DFT results

compound; space group; case; method; Debye temperature derived from elastic moduli [K]; experimental value
B2 GaRu; Pm-3m; -; GGA-PBEsol; 437.3; -
WMoC; R3m; -; GGA-PBEsol; 473.6; -
WC-type tungsten mononitride; -; -; GGA-PBEsol; 513.0; -
ordered GaP0.5As0.5; P3m1; -; GGA-PBEsol; 374.3; -
ordered In0.5Ga0.5N; R3m; -; GGA-PBEsol; 456.6; -
SnSi3; P3m1; -; GGA-PBEsol; 389.4; -
CGe3; P-4m2; -; GGA-PBEsol; 438.3; -
AsCsSn; P63mc; -; GGA-PBEsol; 177.7; -
ω-titanium; -; -; r²SCAN; 499.3; Ti (hcp, P63/mmc): Debye temperature = 420 K (determined near 4 K)
AgCuSn2; P-3m1; -; r²SCAN; 230.7; -
hcp Sc; P63/mmc; -; GGA-PBEsol; 379.4; Debye temperature = 360 K (calorimetric, low-temperature limit)
AlBaSi; P-6m2; -; PBE+D3(BJ); 353.8; -
HfMoN2; P-6m2; -; GGA-PBEsol; 610.8; -
NiAs-type lanthanum monoiodide; -; -; GGA-PBEsol; 235.2; -
Zn2STe; P3m1; -3% biaxial strain in the (0001) plane; GGA-PBEsol; 264.6; -
stishovite (silicon(IV) oxide); P42/mnm; at 2 GPa; GGA-PBEsol; 1173; SiO2 (P42/mnm) at ambient pressure: Debye temperature = 1183 K (single crystal, from elastic constants, mean sound speed from measured single-crystal elastic constants)